Fe4TiSi3 (space group P4/mmm) by MACE-MPA-0 (machine-learned potential) -> lowest zone-center optical phonon frequency (negative if imaginary) 171.9 cm^-1
monoclinic Ag$_{2}$CdSiSTe$_{3}$ (space group Cm), ordered Cm structure with 50% unlike-atom pairs by CAM-B3LYP (remark: doubtful: it includes the strain energy of another functional's geometry) -> relative energy taking the Cm atomic ordering with 67% unlike-species pairs as zero -8.331 meV per atom
tetragonal BaYTi$_{2}$O$_{6}$ (space group P4/mmm) by PBEsol -> average volume per atom 11.9 A^3/atom
cubic MoO$_{2}$ (space group Fm$\bar{3}$m) by r2SCAN -> average volume per atom 10.0 A^3/atom; vs experiment: MoO2 (P21/c): volume 10.96 Å³/atom (diffraction)
trigonal W$_{2}$MoVTe$_{8}$ (space group P3m1) by r2SCAN+rVV10 -> largest on-site spin moment 1.209 μB
trigonal GaSbSe$_{2}$Te (space group P3m1) by rev-vdW-DF2 -> compression modulus 36 GPa
trigonal Fe$_{2}$Sn (space group P$\bar{3}$m1) by PBEsol -> lowest zone-center optical phonon frequency (negative if imaginary) 126.7 cm^-1
orthorhombic CuC$_{2}$N$_{3}$ (space group Cmcm), +3.6% [001]/[100] shear strain by r2SCAN+D3(BJ) -> average electron effective mass 0.37 m_0
Mg3AsCl3 (space group Pm) by GAM -> heat of formation -1.04 eV per atom
trigonal AlB$_{2}$NSb$_{2}$ (space group P3m1) by PET-MAD-S 1.6 (machine-learned potential) -> lowest zone-center optical phonon frequency (negative if imaginary) 77.47 cm^-1
cubic Pb$_{2}$FeBiO$_{6}$ (space group Fm$\bar{3}$m), lattice fixed to that of Ba$_{2}$FeBiO$_{6}$ by AM05 -> D(E) averaged from about 0.2 eV below to about 0.2 eV above E$_{F}$ 0.156 states/eV per atom, degree of spin polarisation around E$_{F}$ -83.56 %, largest on-site spin moment 2.422 μB
Y3Ga2Al2N7 (space group R3m) by PBEsol -> hole eff. mass (directional harmonic avg.) 0.451 m_0
Pb2MgSeTe2 (space group I4/mmm), on the lattice of Pb2CdSeTe2 by HISS -> theoretical min. direct gap 1.696 eV
rhombohedral AgBiTe$_{2}$ (space group R$\bar{3}$m), starting from the R$\bar{3}$m structure by MS0 -> D(E) averaged from about 0.4 eV below to about 0.4 eV above E$_{F}$ 0.247 states/eV per atom
Ga5N2PAs2 (space group R3m) by PET-MAD-S 1.6 (machine-learned potential) (remark: without LO-TO splitting) -> highest optical phonon frequency at Γ 632 cm^-1
orthorhombic Ta$_{3}$N$_{5}$ by PBEsol -> hole eff. mass (directional harmonic avg.) 0.527 m_0
3R-Lu$_{2}$CCl$_{2}$, -1% uniaxial deformation along [1$\bar{1}$00] by rev-vdW-DF2 (remark: doubtful) -> average electron effective mass 0.44 m_0
thortveitite-type Lu$_{2}$Si$_{2}$O$_{7}$, under an applied pressure of 4.5 GPa by r2SCAN+D3(BJ)-ATM -> hole eff. mass (directional harmonic avg.) 2.608 m_0
tetragonal NbAsO$_{5}$ (space group P4/nmm) by sX-LDA -> theoretical min. direct gap 5.273 eV
tetragonal Li$_{2}$YbYF$_{8}$ (space group I$\bar{4}$) by SevenNet-0 (machine-learned potential) (remark: without LO-TO splitting) -> highest optical phonon frequency at Γ 409 cm^-1
vacancy-ordered double perovskite Rb$_{2}$SeBr$_{6}$, +2.4% uniaxial deformation along [111] by HSE06 (remark: doubtful) -> average electron effective mass 0.43 m_0
rhombohedral Zn$_{4}$S$_{3}$Te (space group R3m), under an applied pressure of 2 GPa by r2SCAN -> average volume per atom 21.1 A^3/atom
Ti3Pt2Ni (space group P21/m) by HSE06 (remark: doubtful: it relaxed to a cell whose proportions differ from the given one's by over 8%) -> heat of formation -0.84 eV per atom
monoclinic C$_{7}$F$_{5}$N (space group Pc) by HSE06+D3 -> theoretical energy band gap 4.86 eV
PbMg3SrN4 (space group P-1), P1-ordered, unlike-pair fraction 27% by PBEsol (remark: doubtful: it relaxed to a cell whose proportions differ from the given one's by over 8%) -> average volume per atom 14.4 A^3/atom
orthorhombic ZrSi (space group Cmmm) by PET-OMat-S (machine-learned potential) -> average volume per atom 18.2 A^3/atom; vs experiment: ZrSi (Cmcm): volume 17.49 Å³/atom (diffraction)
GeSSe, 2D form by LDA+SOC (remark: doubtful) -> WF 6.13 eV
tetragonal NpP$_{2}$ (space group P4/nmm) by PBEsol -> lowest zone-center optical phonon frequency (negative if imaginary) 77.42 cm^-1
trigonal Au$_{5}$Cu$_{4}$Bi (space group P3m1) by r2SCAN+SOC -> D(E) averaged from about 0.2 eV below to about 0.2 eV above E$_{F}$ 0.352 states/eV per atom
epsilon-TaN (space group P$\bar{6}$2m), +1.2% [1$\bar{1}$00]/[11$\bar{2}$0] shear strain by HSE06 -> D(E) averaged from about 0.2 eV below to about 0.2 eV above E$_{F}$ 0.065 states/eV per atom
orthorhombic CaPdS$_{2}$O (space group Cmcm) by HSE06 -> D(E) averaged from about 0.2 eV below to about 0.2 eV above E$_{F}$ 0.264 states/eV per atom
monoclinic MnRuCl$_{6}$ (space group C2/m) by r2SCAN+rVV10 -> average Cl-site bond length (2 nearest neighbors) 2.420 angstrom